Simulation summary

r2SCAN meta-GGA gives a sheet of Bi2Al2As3I3 (on the lattice of Bi2Al2As3Br3) (remark: doubtful) an ionization energy of 5.18 eV. DFT-LDA predicts that Sb2AsClI2 (Pmc21) has an average volume per atom of 29.8 Å³/atom. DFT-LDA predicts that Ni3Cu3Sb2 (Pmm2) (remark: doubtful: it includes the strain energy of another functional's geometry) has a ΔEf of -0.04 eV/atom. DFT (PBE) predicts that CoNi2Cu (P4mm) (-1% (001) biaxial strain) has a net magnetic moment μ of 0.67 μ_B/atom. DFT-LDA gives D019 V3Sn (under an applied pressure of 4 GPa) a density of electronic states g(E) within roughly 0.2 eV on either side of the Fermi level of 1.308 states/eV per atom. r2SCAN meta-GGA predicts that Cs2AgBiCl6 double perovskite has a calculated E_gap of 2.20 eV. As measured, it has a band gap of 2.77 eV (elpasolite (double perovskite), powder, indirect). r2SCAN meta-GGA gives Ge7Si3 (R3m) (remark: doubtful: it includes the strain energy of another functional's geometry) a ΔEf of 0.01 eV/atom. DFT (PBEsol) gives ZrTaTi6Si8 (Pmm2) (at 8 GPa) an average volume per atom of 14.0 Å³/atom. DFT-LDA gives Ru4CoNiAl6 (Cmmm) (+2% (001) biaxial strain) a net magnetic moment μ of 0.00 μ_B/atom. DFT (PBE) predicts that Hf3ZrTi2N6 (Pm) (-1.5% (001) biaxial strain) has an average volume per atom of 10.9 Å³/atom. WC predicts that BaCaC2O6 (R-3m) (remark: doubtful: it includes the strain energy of another functional's geometry) has a ΔEf of -2.31 eV/atom. rigid-ion Morse (force field) predicts that Mg4GeSiO8 (P3m1) (remark: without LO-TO splitting) has a maximum zone-center phonon frequency (no LO-TO splitting) of 887 cm^-1. DFT (PBEsol) gives AlBNSb (R3m) a density of electronic states g(E) within roughly 0.2 eV on either side of the Fermi level of 0.161 states/eV per atom and a Fermi-surface average of vF of 5.357 10⁵ m/s. r2SCAN meta-GGA gives Mg5Co9As7 (P-6) (remark: doubtful: it includes the strain energy of another functional's geometry) a ΔEf of -0.27 eV/atom. r2SCAN meta-GGA gives LiOsO3 (R-3c) (+1.5% (0001) biaxial strain) a density of electronic states g(E) within roughly 0.2 eV on either side of the Fermi level of 0.517 states/eV per atom, an E_strain of 4.020 meV/atom and a mean in-plane stress (negative in compression) of 4.407 GPa. DFT (PBE) gives a sheet of Fe2PCl (+0.5% uniaxial strain along the shortest lattice vector) a density of electronic states g(E) within roughly 0.2 eV on either side of the Fermi level of 0.566 states/eV per atom, a spin polarization ratio near the Fermi energy of -4.36 %, a maximum spin magnetic moment on a single atom of 2.563 μB, an E_strain of 0.009 meV/atom and a σ2D (uniaxial, tensile positive) of -0.024 N/m. DFT (PBE) predicts that ZrMoSe8 (P422) has a volumetric mass density of 5.833 g/cm^3, an average nearest-neighbor distance of 2.573 Å, a cell parameter a of 5.956 Å, a c lattice constant of 6.573 Å and a mean Se-site bond distance (CN = 5) of 2.814 Å. DFT (PBEsol) predicts that a sheet of AsCl3 has an ionization energy of 7.22 eV. DFT (PBEsol) gives Cs2LiSbI6 (Fm-3m) (ε_biax = +1.5% in the (001) plane, all other strains zero) (remark: doubtful) a hole eff. mass (directional harmonic avg.) of 0.874 m_e. PBE+D4 predicts that Na2CuF4 (P21/c) (+3% uniaxial strain along [010], other dimensions held) has a net magnetic moment μ of 0.14 μ_B/atom. r2SCAN meta-GGA predicts that K3SbCl6 (Fm-3m) has a hole eff. mass (directional harmonic avg.) of 1.532 m_e. DFT (PBE) predicts that HfZrCSe (R3m) (+1.2% (0001) biaxial strain) (remark: doubtful) has a Fermi-surface average of vF of 5.219 10⁵ m/s. DFT (PBEsol) predicts that trigonal Te (P3121) has an average volume per atom of 32.0 Å³/atom. In the lab, Te (P3121) shows a volume of 33.94 Å³/atom (diffraction). AM05 gives vacancy-ordered double perovskite Cs2SnCl6 (+1.5% (001) biaxial strain) an average volume per atom of 34.5 Å³/atom. In the lab, unstrained Cs2SnCl6 (Fm-3m) shows a volume of 30.78 Å³/atom (diffraction).